Computed values

6H-SiC (P6₃mc, hexagonal), (0001) plane strained biaxially by +1.5%, remaining dimensions unchanged / HSE06@PBE / calculated band gap 2.91 eV [lab value: unstrained SiC (6H, P63mc): band gap = 3.0 eV (UV-Vis-NIR transmission)]
trigonal ScCu₂GaO₄ (P3̄m1, trigonal) / PBE0 / calculated band gap 3.07 eV
ZnCdTe2 (R3m) / PBE / calculated band gap 0.66 eV
cubic perovskite CaMoO3 (Pm-3m), at 3 GPa / PW91 / calculated band gap 0.00 eV
rhombohedral TiVO₃ (R3c, rhombohedral), (101̄0)-plane biaxial strain: +2% / r²SCAN / calculated band gap 0.49 eV
rhombohedral LaBiAl₂O₆ (R32, rhombohedral) / HSE06@PBE / calculated band gap 3.86 eV
Ta3Nb3Sn2 (Pmm2), +2% uniaxial strain along [100] / LDA / calculated band gap 0.00 eV
orthorhombic BaPbTi₂O₆ (Pmm2, orthorhombic) / r²SCAN (remark: doubtful: it relaxed to a cell whose proportions differ from the given one's by over 8%) / calculated band gap 2.38 eV
tetragonal MoRu (P4/mmm, tetragonal), using the TaRu cell parameters / PBEsol / calculated band gap 0.00 eV [lab value: unstrained Mo0.5Ru0.5 (alloy): band gap = 0 eV (a metal, no gap)]
cubic Ca₃CTe (Pm3̄m, cubic), uniaxial strain ε = -1.5% along [001] / PBE0 / calculated band gap 0.00 eV
h-BN (P63/mmc) / GW (G₀W₀@LDA) / calculated band gap 4.91 eV [lab value: band gap = 6.0 eV (hexagonal)]
orthorhombic TiSi₂O₆ (C222, orthorhombic) / RPBE / calculated band gap 4.03 eV